- LaAgZnAl2 (I-4m2): DFT (PBEsol) volume 20.3 Å³/atom
- SrCa3Cu (Pm-3m), in the SrCa3Pt lattice: DFT (PBEsol) phonon-limited resistivity at 300 K 18.3 μΩ cm
- Mo2IrRh (I4/mmm): DFT (r2SCAN) lattice constant a 3.878 Å, lattice constant c 7.774 Å, density 13.83 g/cm³, mean distance to the nearest neighbour 2.742 Å
- ordered Cd0.5Hg0.5Se (Cm): DFT (PBEsol) calculated band gap 0.00 eV
- AgCuPbSiTe4 (I-4): OFR2 energy of formation -0.11 eV/atom
- Lu3C2 (P-3m1): rev-vdW-DF2 volume 18.5 Å³/atom
- F (R-3m), at 4.5 GPa: BLYP+D3 (remark: without LO-TO splitting) top optical phonon 905 cm-1
- rhombohedral BiAlO3 (R3c), +2.4% equibiaxial strain in (11-20), other strain components zero: DFT (PBEsol) energy relative to the unstrained cell 11.56 meV/atom, mean in-plane stress, positive in tension 6.508 GPa
- chalcopyrite CuBS2, +3% equibiaxial strain in (110), other strain components zero: evGW0@r2SCAN calculated band gap 2.61 eV; vs expt.: unstrained CuBS2 (I-42d): band gap 3.61 eV (powder, UV-Vis diffuse reflectance)
- Zr4Si2CN (P-3m1): PET-OMat-S (machine-learned potential) (remark: without LO-TO splitting) top optical phonon 568 cm-1
- K2AgPO4 (I-42m): PBEsol+D3(BJ) mean electron mass 0.47 m_e
- SnBi4S7 (P-3m1): DFT (LDA) hole mass (harmonic mean over directions) 0.568 m_e, shear modulus (Hill average) 31.10 GPa, Young's modulus (Hill average) 77.22 GPa, elastic constant C11 109.0 GPa, elastic constant C12 31.19 GPa